Calculated properties

Formula	Space group	Case	Functional	Result	experiment
YRh2	P63/mmc	-	r²SCAN	volume per atom 17.6 Å³/atom	YRh2 (Fd-3m): volume = 17.49 Å³/atom (diffraction)
Sr2BiScO6	P21/c, #14	-	DD-RSH-CAM with spin-orbit coupling	calculated minimum direct energy gap less the fundamental gap with the dielectric-dependent range-separated hybrid DD-RSH-CAM 0.17 eV	-
ordered In0.5Al0.5Sb	Pna21, #33	(120) slab	r²SCAN+rVV10	valence band maximum below the vacuum level 4.94 eV	-
Be2SiS2Br4	Ibam	-	r²SCAN	modulus of elasticity in shear 5 GPa; Young's modulus 12 GPa	-
BaPt4Cu	P-6m2	(11-20) surface	r²SCAN	work function φ 4.06 eV	-
ThMo2O8	I4/m, #87	-	r²SCAN	calculated lowest direct bandgap 4.00 eV	-
Fe2Co3Pd5	P4/mmm, #123	-	r²SCAN	modulus of elasticity in shear 75 GPa; Young's modulus 199 GPa	-
PrAlO3	I4/mcm, #140	(100) slab	r²SCAN	E_surf 1.56 J/m²	-
monoclinic Na2CoSiO4	-	-	r²SCAN+U	volume per atom 12.6 Å³/atom	-
L10 PdAg	-	-	r²SCAN	incompressibility 140 GPa	-
GaTiV2N2	P63/mmc, #194	-	r²SCAN	mass density 6.18 g/cm^3; energy relative to the most stable decomposition products -29 meV atom⁻¹; atomization energy per atom 5.66 eV per atom; DOS(E_F) 0.30 per eV per atom	-
ordered SnSe0.5S0.5	P21/m, #11	-	r²SCAN+rVV10	mass density 5.59 g/cm^3; energy relative to the most stable decomposition products 4 meV atom⁻¹; atomization energy per atom 3.67 eV per atom	-